crystal & symmetry & system & experimental value & method & remark & result \\
\hline
ScBN2 & P21/m & - & - & rev-vdW-DF2 & - & density of states N(E) averaged over approximately E$_F$ ± 0.2 eV 0.370 states/eV per atom \\
CsRbMnCl4Br2 & I-4m2 & - & - & DFT (PBEsol) & - & net magnetic moment μ 0.3 μB per atom \\
ZrAl2 & P6222 & - & ZrAl2 (P63/mmc): formation enthalpy -40.8 kcal/mol (298 K) & PET-OMat-S (machine-learned potential) & - & formation enthalpy -0.2 eV atom⁻¹ \\
SrLiSn & P-6m2 & - & - & r2SCAN meta-GGA & - & density of states N(E) averaged over approximately E$_F$ ± 0.2 eV 0.241 states/eV per atom \\
Re & P6$_3$/mmc & - & - & rev-vdW-DF2+SOC & - & density of states N(E) averaged over approximately E$_F$ ± 0.2 eV 0.682 states/eV per atom \\
MgGaZn$_2$ & Pmma & +2% strain along the [001] axis, no transverse cell relaxation & - & HSE06 hybrid DFT & - & computed E$_g$ 0.0 eV \\
HfZrVTe6 & R3 & - & - & rVV10+SOC & - & density of states N(E) averaged over approximately E$_F$ ± 0.2 eV 0.529 states/eV per atom; max. atomic spin moment m$_s$ 1.685 μB; max. abs. orbital moment on a single atom 0.011 μB \\
C8H32B6CrO2 & P21/c & at 4.5 GPa & C8H32B6CrO2 (P21/c): a = 9.224, b = 8.725 Å (single crystal, 193 K, single-crystal X-ray diffraction, on the paper's own axes) & r²SCAN+rVV10 & not the ground state & a 8.471 angstrom; unit-cell parameter b 7.896 angstrom; unit cell dimension c 11.76 angstrom; mean nearest-neighbour (NN) spacing 1.174 angstrom; distance from Cr to its farthest first-shell neighbor 1.952 angstrom; volume change -16.16 % \\
C$_6$N$_6$O$_3$ & P2$_1$ & +2.25% (001) biaxial strain, out-of-plane dimension fixed & - & rVV10 & - & electron effective mass m* 2.69 m_0 \\
C$_{18}$H$_{14}$N$_2$S$_4$ & P2$_1$/c & +1% (100) biaxial strain, out-of-plane dimension fixed & - & HSE06+D3(BJ) & - & computed direct band gap 3.173 eV; energy difference ΔE with respect to the unstrained lattice 0.180 meV per atom; average of the two in-plane principal stresses (tension taken as positive) 0.232 GPa \\
Ga$_2$AuAgTe$_8$ & P-1 & - & - & HSE06 hybrid DFT & - & density of states N(E) averaged over approximately E$_F$ ± 0.4 eV 0.352 states/eV per atom \\
ordered Mg$_{0.5}$Zn$_{0.5}$Pd & Pm-3m & - & - & DFT (PBEsol) & - & maximum zone-centre vibrational frequency of the computational cell 317.9 1/cm; ΔE vs. Fm-3m order 4.335 meV per atom \\
SnMnTl$_4$F$_{12}$ & R-3m & under biaxial strain of +0.5% in the (0001) plane & - & DFT (PBEsol) & - & computed E$_g$ 2.1 eV \\
Cu$_3$SrBa$_2$As$_3$ & R32 & - & - & r²SCAN+D3(BJ)-ATM & - & density of states N(E) averaged over approximately E$_F$ ± 0.4 eV 0.223 states/eV per atom \\
GaTi$_3$C & Pm-3m & under biaxial strain of -3% in the (001) plane & - & HSE06 hybrid DFT & - & average volume per atom 13 Å³ per atom \\
ordered Mg$_{0.4}$Cd$_{0.6}$Te & I-4m2 & - & - & DFT (PBEsol) & - & VRH shear modulus G 12.98 GPa; VRH-averaged elastic modulus E 35.05 GPa; elastic stiffness c11 60.65 GPa; elastic stiffness c12 23.61 GPa; elastic stiffness c13 33.63 GPa \\
C$_{16}$H$_8$F$_6$O$_6$S$_2$ & P-1 & P = 0.5 GPa & - & HSE06+D3 & - & distance from H to its farthest first-shell neighbor 1.081 angstrom; volume change -3.797 % \\
C$_5$H$_5$Cl$_3$Ti & P2$_1$/m & P = 1.5 GPa & - & rVV10 & doubtful & electron effective mass m* 3.70 m_0 \\
ordered HgS$_{0.8}$Te$_{0.2}$ & I-4 & - & - & HSE06 hybrid DFT & - & computed E$_g$ 0.2 eV \\
D03 Fe$_3$Si & - & - & C12 156 GPa (single crystal, 293 K, ultrasonic), C44 135 GPa (single crystal, 293 K, ultrasonic), ordered moment 1.2 μB (for Fe) & optB86b-vdW & - & elastic stiffness c12 180.6 GPa; elastic stiffness c44 150.1 GPa; max. atomic spin moment m$_s$ 2.468 μB; Poisson's ratio (Hill) 0.297 \\
In$_3$Sc$_2$YN$_6$ & Cm & - & - & DFT-LDA & doubtful & directionally averaged hole effective mass (harmonic mean) 0.600 m_0 \\
TaRuCo2 & I4/mmm & +0.8% biaxial strain in the (001) plane & - & DFT (PBEsol) & - & density of states N(E) averaged over approximately E$_F$ ± 0.2 eV 0.877 states/eV per atom; mean carrier speed at the Fermi energy 2.833 10⁵ m/s; energy difference ΔE with respect to the unstrained lattice 2.375 meV per atom; average of the two in-plane principal stresses (tension taken as positive) 3.716 GPa \\
MnNb$_5$ & Cmmm & - & - & PET-OMat-S (machine-learned potential) & - & formation enthalpy 0.0 eV atom⁻¹ \\
ordered CdSe$_{0.75}$Te$_{0.25}$ & Cm & under biaxial strain of +2.4% in the (100) plane & - & mBJ & - & directionally averaged hole effective mass (harmonic mean) 0.428 m_0 \\
Rh$_2$MnZr & P4/mmm & - & - & r2SCAN meta-GGA & - & formation enthalpy -0.8 eV atom⁻¹ \\
Zr2MnIr2NiAl2 & Fmm2 & - & - & DFT (PBEsol) & - & average volume per atom 15 Å³ per atom \\
HfTi$_2$SrO$_6$ & P4/mmm & P = 4 GPa & - & DFT-LDA & - & density of states N(E) averaged over approximately E$_F$ ± 0.2 eV 0.428 states/eV per atom \\
La2GaTe & P4/mmm & - & - & HSE06 hybrid DFT & - & minimum optical phonon frequency ω$_{min}$ at the Γ point (imaginary modes negative) 61.77 1/cm \\
NiSi$_2$ & C2/m & - & NiSi2 (Fm-3m): formation enthalpy -0.325 eV/atom (298 K) & r2SCAN meta-GGA & - & formation enthalpy -0.2 eV atom⁻¹ \\
BiO$_2$ & C2/c & under biaxial strain of -1.5% in the (100) plane & unstrained BiO2 (C2/c): optical gap 2.0 eV (at an unstated temperature) & HSE06 hybrid DFT & - & computed direct band gap 2.671 eV; energy difference ΔE with respect to the unstrained lattice 3.720 meV per atom; average of the two in-plane principal stresses (tension taken as positive) -2.463 GPa \\
CuSn2Sb3 & Cm & +1% biaxial strain in the (001) plane & - & SCAN+rVV10 & - & computed E$_g$ 0.0 eV \\
Mg$_3$S$_2$Se & P6$_3$mc & P = 2 GPa & - & GW (G0W0@r²SCAN) & - & computed direct band gap 4.945 eV; median ħω of optical transitions 8.789 eV \\